Calculations on B2 ZnNi (-1.2% [001] uniaxial strain) with MACE-MPA-0 (machine-learned potential) yield a cell volume per atom of 12.1 Å³ per atom. When unstrained ZnNi (Pm-3m) is measured, the volume is 12.30 Å³/atom (diffraction).
Calculations on IrRuNb$_2$O$_8$ (space group Cmmm, orthorhombic) (-3% [010] uniaxial strain) with DFT (PBE) yield a cell volume per atom of 11.2 Å³ per atom.